DFT results

At the r2SCAN meta-GGA level, NbAuAl in P6_3/mmc shows a unit-cell edge length a of 4.438 angstrom, a lattice parameter c of 5.876 angstrom, a density of 10.50 g/cm3 and a ⟨dNN⟩ of 2.688 angstrom.

At the SevenNet-l3i5 (machine-learned potential) level, TiNb5Al2 in P-4m2 shows an enthalpy of formation of -0.2 eV atom⁻¹.

According to DFT (PBEsol), Cu2HgPbSe2Te2 in C2 has an enthalpy of formation of -0.1 eV atom⁻¹.

At the PET-OMat-S+D3(BJ) (machine-learned potential) level, CClN in Pmmn (under 1.5 GPa) (remark: without LO-TO splitting) shows a highest Γ-point phonon frequency of 2249 cm^-1. In experiments on CClN (Pmmn) at ambient pressure, the highest zone-centre phonon is 2210 cm⁻¹ (polycrystal, 78 K, Raman).